Simulation summary

When CdSe₄Zn₃ (P3m1, trigonal) is calculated with PBEsol, the shear modulus (Hill average) is 23.53 GPa, the Young's modulus (Hill average) is 62.51 GPa, the elastic constant C11 is 91.74 GPa, the elastic constant C12 is 46.27 GPa and the elastic constant C13 is 38.54 GPa.

When ZnS (P63/mmc) is calculated with LDA, the formation energy is -0.60 eV/atom. As measured, ZnS (F-43m) has a formation enthalpy of -206 kJ/mol (298 K, thermochemical tables).